DFT results

Compound, Space group, Theory, Volume [Å³ per atom], measured
CdZnP2S6, C2, PBE+D3(BJ), 20.4, -
Sb2Te3, R-3m, PBE+D3(BJ), 31.4, "volume 31.97 Å³/atom (302 K, diffraction)"